## Ag2HgSnS3Se (Pc)
DFT-LDA results
remark: doubtful: it includes the strain energy of another functional's geometry
heat of formation: -0.20 eV/atom

## BeAg2SnS4 (I-42m)
vdW-DF3-opt2 results
heat of formation: -0.50 eV/atom

## Mg3Pd4Hg2 (P-3m1)
HSE06 hybrid DFT results
remark: doubtful: it includes the strain energy of another functional's geometry
heat of formation: -0.62 eV/atom

## LiGaSTe (Cc)
HSE06 hybrid DFT results
heat of formation: -0.93 eV/atom

## Ag5SbTe4 (C2/m)
DFT (PBEsol) results
heat of formation: 0.02 eV/atom

## V3Ir2 (P4/mmm)
SOGGA11 results
heat of formation: -0.45 eV/atom

## Ti2Ta2N3 (I4/mmm)
DFT-LDA results
remark: doubtful: it includes the strain energy of another functional's geometry
heat of formation: -1.67 eV/atom

## ScVIr6 (P4/mmm)
HSE06 hybrid DFT results
remark: doubtful: it includes the strain energy of another functional's geometry
heat of formation: -0.68 eV/atom

## BaZrS4 (C2/c)
DFT (PBEsol) results
heat of formation: -1.44 eV/atom

## TiCu3 (Pmmn)
BEEF-vdW results
heat of formation: -0.07 eV/atom

## AlCoNiCu (Pmmm)
HSE06 hybrid DFT results
remark: doubtful
heat of formation: -0.28 eV/atom

## Pt5AgSe (P4/mmm)
HSE06 hybrid DFT results
heat of formation: -0.03 eV/atom

## TiMoS3Se (R3m)
r2SCAN+rVV10 results
heat of formation: -1.17 eV/atom

## CdZnSSe (P6_3mc)
DFT (PBEsol) results
heat of formation: -0.65 eV/atom

## Pd3Ag2Sb (Cmmm)
revTPSS results
remark: doubtful: it includes the strain energy of another functional's geometry
heat of formation: -0.25 eV/atom

## Cu6MgGe (P4/mmm)
r2SCAN+rVV10 results
heat of formation: -0.01 eV/atom

## TiRu2Al (P4/mmm)
LAK results
remark: doubtful: it includes the strain energy of another functional's geometry
heat of formation: -0.86 eV/atom

## Ta3In2Se6 (R32)
r2SCAN meta-GGA results
heat of formation: -0.79 eV/atom

## AlMnPd6 (P4/mmm)
r2SCAN meta-GGA results
heat of formation: -0.49 eV/atom

## AgIn6Bi (P4/mmm)
HSE06 hybrid DFT results
heat of formation: 0.04 eV/atom

## HfPd (P4/nmm)
RPA@r2SCAN results
heat of formation: -0.64 eV/atom
lab value: HfPd (Cmcm): formation enthalpy = -134.8 kJ/mol (high-temperature mixing calorimetry at 1400 K)

## FeAsP (P2/m)
DFT (PBEsol) results
heat of formation: -0.47 eV/atom

## Li4HF3 (Pm-3m)
PET-MAD-S 1.6+D3(BJ) (machine-learned potential) results
heat of formation: -2.56 eV/atom

## CaB2S4 (I4/m)
PET-OMAD-S (machine-learned potential) results
heat of formation: -0.90 eV/atom

## Ca3STe2 (P-3m1)
RPA@r2SCAN results
heat of formation: -2.05 eV/atom

## V3Ni2 (C2/c)
MACE-MPA-0 (machine-learned potential) results
heat of formation: -0.04 eV/atom

## LaLuN2 (P4/mmm)
DFT (PBEsol) results
heat of formation: -1.52 eV/atom

## Hf3CoNi2Si3 (P3m1)
HSE06 hybrid DFT results
remark: doubtful: it includes the strain energy of another functional's geometry
heat of formation: -0.43 eV/atom

## Pd2Se (P6_3/mmc)
HSE06 hybrid DFT results
heat of formation: -0.28 eV/atom

## Lu6MnAs2 (P-62m)
DFT (PBEsol) results
heat of formation: -0.63 eV/atom

## UCoGe (P6_3/mmc)
HSE06 hybrid DFT results
remark: doubtful: it includes the strain energy of another functional's geometry
heat of formation: -0.40 eV/atom

## LaPtAsO (P4/nmm)
r2SCAN meta-GGA results
heat of formation: -2.08 eV/atom